Calculated properties

When Sc3Cu2Zn7 in R-3m is calculated with r2SCAN, the bulk modulus is 101 GPa.

We ran r2SCAN on trigonal Sc₃ZrC₂S₂ in P3m1 and found that its bulk modulus is 143 GPa.

We ran r2SCAN on MgCdSi2As4 in I-4 and found that its bulk modulus is 67 GPa.

When rhombohedral BaSeF₆ in R3̄m is calculated with r2SCAN, the bulk modulus is 56 GPa.

We ran r2SCAN on cubic MgSc₆S₈ in Fm3̄m and found that its bulk modulus is 94 GPa.

When La3MnPd12 in P4/mmm is calculated with r2SCAN, the bulk modulus is 125 GPa.

We ran r2SCAN on orthorhombic ordered SrMg₂.₅Zn₂.₅ in Pmmm and found that its bulk modulus is 42 GPa.

When ZrNCl in R-3m is calculated with r2SCAN+rVV10, the bulk modulus is 55 GPa.

We ran r2SCAN on ZrAgZnSn in Pmmm and found that its bulk modulus is 104 GPa.

We ran r2SCAN on monoclinic Sr₂SnO(PO₄)₂ in C2/c and found that its bulk modulus is 105 GPa.

We ran r2SCAN on tetragonal WPd₄Pt₄ in I4/mmm and found that its bulk modulus is 238 GPa.

When triclinic C₉H₂₀LiN₃O₂S in P1̄ is calculated with r2SCAN+rVV10, the bulk modulus is 10 GPa.

We ran r2SCAN on monoclinic Sr₂ZrF₈ in C2/m and found that its bulk modulus is 62 GPa.

When rhombohedral ordered Mg₀.₂Cd₀.₈Se in R3m is calculated with r2SCAN+rVV10, the bulk modulus is 53 GPa.

When Ti2Ni2RhIrGa2 in P-4m2 is calculated with r2SCAN, the bulk modulus is 203 GPa.

We ran r2SCAN on hexagonal NdRh₃Si₂ in P6/mmm and found that its bulk modulus is 185 GPa.

When tetragonal VNi₂Al₅ in I4/mmm is calculated with r2SCAN, the bulk modulus is 146 GPa.

When orthorhombic Sr₂MnZrSe₅ in Cmc2₁ is calculated with r2SCAN+rVV10, the bulk modulus is 43 GPa.

We ran r2SCAN on Ni2CuAuZn4 in R-3m and found that its bulk modulus is 152 GPa.

We ran r2SCAN on cubic ScNiCuZn in F4̄3m and found that its bulk modulus is 124 GPa.

When tetragonal Hf₃VRu₄ in P4/mmm is calculated with r2SCAN, the bulk modulus is 215 GPa.

When tetragonal ScPd₆Ag in P4/mmm is calculated with r2SCAN, the bulk modulus is 158 GPa.

When LaRu2P2 in I4/mmm is calculated with r2SCAN, the bulk modulus is 126 GPa. Experimentally, LaRu2P2 (I4/mmm) has a bulk modulus of 105 GPa (ThCr2Si2-type tetragonal (uncollapsed), single crystal, high-pressure single-crystal x-ray diffraction).

We ran r2SCAN on cubic Sc₃Ni₆Ge₂ in Im3̄m and found that its bulk modulus is 138 GPa.